Computed values

We ran r²SCAN on monoclinic Na₃Y₃Se₅S [Cm, #8] (under an applied pressure of 1 GPa) (remark: without LO-TO splitting) and found that its top zone-centre optical mode is 248 cm^-1.
When rhombohedral ordered Mg₀.₅Hg₀.₅Se₀.₅Te₀.₅ [R3m, #160] (uniaxial strain ε = -4.5% along [11̄00]) is calculated with MACE-MPA-0 (machine-learned potential) (remark: without LO-TO splitting), the top zone-centre optical mode is 234 cm^-1.
When tetragonal Zr₂HfCN₂ [I4/mmm, #139] is calculated with GGA-PBEsol (remark: without LO-TO splitting), the top zone-centre optical mode is 569 cm^-1.
When zinc-blende InP [F-43m] (-3% uniaxial strain along [110], other dimensions held) is calculated with GGA-PBE (remark: without LO-TO splitting), the top zone-centre optical mode is 296 cm^-1. Measurements on unstrained InP (zinc blende, F-43m) find a highest zone-centre phonon of 302 cm⁻¹ (confocal micro-Raman).
We ran PBE+D3(BJ) on hexagonal ordered GaTe₀.₅Se₀.₅ [P6₃mc, #186] (+3% biaxial (0001) strain at constant perpendicular cell length) (remark: without LO-TO splitting) and found that its top zone-centre optical mode is 274 cm^-1.
We ran rev-vdW-DF2 on rhombohedral ReSSe [R3m, #160] (remark: without LO-TO splitting) and found that its top zone-centre optical mode is 359 cm^-1.
When rhombohedral PbHgS₂ [R3̄m, #166] is calculated with LDA (remark: without LO-TO splitting), the top zone-centre optical mode is 251 cm^-1.
When monoclinic AgP₂ (silver diphosphide) [P2₁/c, #14] (under +4.5% shear between [001] and [010]) is calculated with SevenNet-0 (machine-learned potential) (remark: without LO-TO splitting), the top zone-centre optical mode is 348 cm^-1.